Simulation summary

When trigonal TiTa (P3m1) (at 6 GPa) is calculated with PBEsol, the density of states within about 0.2 eV of the Fermi level is 1.393 states/eV per atom.

We ran r2SCAN on hexagonal close-packed Ta and found that its density of states within about 0.2 eV of the Fermi level is 1.221 states/eV per atom and its mean Fermi velocity is 5.050 10⁵ m/s.

When rhombohedral CuZnTi2O6 (R3) is calculated with PBE+U (remark: doubtful), the density of states within about 0.2 eV of the Fermi level is 0.393 states/eV per atom and the largest spin moment on one atom is 0.580 μB.

When rhombohedral Ti4VC5 (R-3m) is calculated with optB88-vdW, the density of states within about 0.2 eV of the Fermi level is 0.249 states/eV per atom.

We ran PBEsol on orthorhombic RuCoNiSi6 (Imm2) ([100]–[001] shear strain: +4.5%) and found that its density of states within about 0.2 eV of the Fermi level is 0.336 states/eV per atom.

We ran PBEsol on monoclinic Na2PbGeS4 (C2/m) and found that its density of states within about 0.2 eV of the Fermi level is 0.242 states/eV per atom.

When orthorhombic Pb4C3Ge (Amm2) (-3% biaxial strain parallel to (010), zero out-of-plane strain) is calculated with rev-vdW-DF2, the density of states within about 0.2 eV of the Fermi level is 0.176 states/eV per atom, the energy relative to the unstrained cell is 19.33 meV/atom and the mean in-plane stress, positive in tension is -4.816 GPa.

We ran PBE on LiIr (P-6m2) (+4.5% shear strain between [0001] and [11-20]) and found that its density of states within about 0.2 eV of the Fermi level is 0.668 states/eV per atom, its energy relative to the unstrained cell is 2.182 meV/atom and its shear stress is 1.132 GPa.

When cubic Hf6GaPb (Pm-3) is calculated with r2SCAN+rVV10, the density of states within about 0.2 eV of the Fermi level is 0.973 states/eV per atom.

We ran vdW-DF-C09 on orthorhombic BiP3Se2Te4 (Imm2) and found that its density of states within about 0.2 eV of the Fermi level is 0.497 states/eV per atom.

We ran WC on B2 YAg and found that its density of states within about 0.2 eV of the Fermi level is 0.633 states/eV per atom, its mean Fermi velocity is 5.597 10⁵ m/s, its shear modulus (Hill average) is 32.52 GPa, its Young's modulus (Hill average) is 86.13 GPa, its elastic constant C11 is 110.9 GPa and its elastic constant C12 is 67.24 GPa. As measured, it has a C11 of 102.4 GPa (300 K, experiment quoted from Morris et al. 2004) and a C12 of 54 GPa (300 K, experiment quoted from Morris et al. 2004).

When hexagonal Pt4GeV (P-6m2) ((0001)-plane biaxial strain: -2.4%) is calculated with LAK (remark: doubtful: the average over energy may be far from the value at the Fermi level itself, and can even change the other way), the density of states within about 0.2 eV of the Fermi level is 0.762 states/eV per atom.

When tetragonal BaMnAu2 (P4/mmm) ((110)-plane biaxial strain: +0.5%) is calculated with PBEsol, the density of states within about 0.2 eV of the Fermi level is 0.669 states/eV per atom, the mean Fermi velocity is 4.787 10⁵ m/s, the spin polarisation near the Fermi level is -42.28 %, the largest spin moment on one atom is 3.877 μB, the energy relative to the unstrained cell is 0.427 meV/atom and the mean in-plane stress, positive in tension is 0.716 GPa.

When orthorhombic ZrTiC2 (Pmmn) is calculated with PBEsol, the density of states within about 0.2 eV of the Fermi level is 0.151 states/eV per atom.

We ran PBE on orthorhombic SbNbTe4 (Cmmm) and found that its density of states within about 0.2 eV of the Fermi level is 0.472 states/eV per atom.

When NbMoN2 (P-3m1) is calculated with PBE+SOC, the density of states within about 0.2 eV of the Fermi level is 0.403 states/eV per atom.

We ran PBE on trigonal Ta2CoCuSn2 (P3m1) and found that its density of states within about 0.2 eV of the Fermi level is 0.722 states/eV per atom.

When Cd3SeTe2 (Immm) is calculated with PBEsol, the density of states within about 0.2 eV of the Fermi level is 0.319 states/eV per atom.

We ran PBEsol on monoclinic Nb2CrSe4 (C2/m) (remark: doubtful) and found that its density of states within about 0.2 eV of the Fermi level is 0.865 states/eV per atom.

We ran rVV10 on trigonal Sn2Ge3Si3 (P3m1) (remark: doubtful) and found that its density of states within about 0.2 eV of the Fermi level is 0.044 states/eV per atom.

We ran r2SCAN+rVV10 on WVAs2Cl2 (P-6m2) (at 6 GPa) and found that its density of states within about 0.2 eV of the Fermi level is 0.544 states/eV per atom.

We ran MS2 on B31 NiSi and found that its density of states within about 0.2 eV of the Fermi level is 0.256 states/eV per atom.

We ran r2SCAN on A15 V3Ga and found that its density of states within about 0.2 eV of the Fermi level is 1.137 states/eV per atom, its spin polarisation near the Fermi level is -43.75 % and its largest spin moment on one atom is 0.502 μB.

We ran r2SCAN on tetragonal Pb2BiTaO6 (P4/mmm) (at 9 GPa) and found that its density of states within about 0.2 eV of the Fermi level is 0.200 states/eV per atom.

We ran PBEsol on cubic SmS (Fm-3m) (-1% [110] uniaxial strain) and found that its density of states within about 0.2 eV of the Fermi level is 4.009 states/eV per atom, its mean Fermi velocity is 0.533 10⁵ m/s, its spin polarisation near the Fermi level is 95.59 %, its largest spin moment on one atom is 5.462 μB, its energy relative to the unstrained cell is 0.719 meV/atom and its uniaxial stress, positive in tension is -0.936 GPa.

We ran r2SCAN on hexagonal CaLi5 (P6/mmm) and found that its density of states within about 0.2 eV of the Fermi level is 0.539 states/eV per atom.

When rhombohedral TaReS2Se2 (R3m) is calculated with PBE+D3(BJ), the density of states within about 0.2 eV of the Fermi level is 0.674 states/eV per atom.

We ran PBEsol on cubic AgSn2 (Fm-3m) and found that its density of states within about 0.2 eV of the Fermi level is 0.522 states/eV per atom, its shear modulus (Hill average) is 3.83 GPa, its Young's modulus (Hill average) is 11.27 GPa, its elastic constant C11 is 85.16 GPa, its elastic constant C12 is 56.85 GPa and its elastic constant C44 is 0.91 GPa.

When stannite Cu2MnSnS4 ((110)-plane biaxial strain: +2%) is calculated with PBEsol, the density of states within about 0.2 eV of the Fermi level is 0.141 states/eV per atom, the spin polarisation near the Fermi level is 19.89 %, the largest spin moment on one atom is 4.033 μB, the energy relative to the unstrained cell is 5.589 meV/atom and the mean in-plane stress, positive in tension is 2.374 GPa. In the lab, unstrained Cu2MnSnS4 (I-42m) shows an ordered moment of 4.28 μB (single crystal, for Mn, 2 K, single-crystal neutron diffraction).

We ran PBEsol on trigonal TiW3C2N2 (P3m1) and found that its density of states within about 0.2 eV of the Fermi level is 0.366 states/eV per atom.

We ran AM05 on CoCuAl2 (P4/mmm) (-1.5% uniaxial strain along [100]) and found that its density of states within about 0.2 eV of the Fermi level is 0.524 states/eV per atom, its mean Fermi velocity is 4.352 10⁵ m/s and its largest spin moment on one atom is 0.001 μB.

When monoclinic ZrTa3Si4 (Pm) is calculated with PBE, the density of states within about 0.2 eV of the Fermi level is 0.533 states/eV per atom.